| crystal | space group | case | theory | mean atomic volume [Å3/atom] | experimental value |
|---|---|---|---|---|---|
| intermetallic Ta₅VCo₁₀ | Immm | (001) plane strained biaxially by -1.5% | PBEsol | 12.3 | - |
| chromium nitride Cr₂N | I4₁/amd | - | r2SCAN+rVV10 | 9.3 | Cr2N (P-31m): volume = 9.97 Å³/atom (diffraction) |
| Ge₃SiSn₄ | R3m | - | MACE-MPA-0 (machine-learned potential) | 28.6 | - |
| intermetallic AuNiSn | P-62m | - | r2SCAN+rVV10 | 16.6 | - |
| scandium selenide Sc₄Se | Cmce | - | PBEsol | 23.6 | - |
| SSeU | Pnma | +0.5% strain applied along the [100] axis | PBEsol | 20.4 | - |
| Sc6Bi2SbTe3 | C2/m | -1.5% biaxial strain in the (001) plane | PET-MAD-S 1.6 (machine-learned potential) | 25.7 | - |
| AgHgSI | Pmma | +0.8% biaxial strain in the (001) plane | PET-OMat-S (machine-learned potential) | 31.1 | unstrained AgHgSI (Pmma): volume = 29.06 Å³/atom (diffraction) |